First-principles data

## LuYAl2O6 (R32), +1.5% biaxial strain in the (10-10) plane
PET-MAD-S 1.6 (machine-learned potential) results
remark: doubtful: the cells may differ in a second way, such as a distortion that only some of them made, so their differences needn't come from the stated change
cell volume per atom: 10.2 Å3/atom

## Mg2Zn2STe3 (Pmm2), on the lattice of Mg2Cd2STe3
DFT (r2SCAN) results
calculated band-gap energy: 1.48 eV

## CaAl2Si2 (P-3m1), +3% biaxial strain in the (0001) plane
SevenNet-0 (machine-learned potential) results
lowest q = 0 optical phonon frequency ν_opt (minus sign if imaginary): 82.37 cm⁻¹

## CoGe2NiSi4 (Pm), on the lattice of CoPt2NiSi4
DFT (PBEsol) results
density of states within about 0.2 eV of the Fermi energy: 0.461 states/eV per atom

## CaWO4 (calcium tungsten oxide) (I41/a), at 6 GPa
DFT (PBE) results
cell volume per atom: 12.6 Å3/atom
experiment: CaWO4 (I41/a) at ambient pressure: volume 13.04 Å³/atom (298 K, diffraction)

## Pb3Si5 (Cm)
PET-MAD-S 1.6 (machine-learned potential) results
lowest q = 0 optical phonon frequency ν_opt (minus sign if imaginary): 36.11 cm⁻¹

## PtZnO2 (P4/nmm), -2.25% biaxial strain in the (001) plane
SCAN results
remark: doubtful
harmonic mean of the directional hole effective masses: 0.556 m_0

## PdCoSi2 (P21/m)
r2SCAN+rVV10 results
calculated band-gap energy: 0.00 eV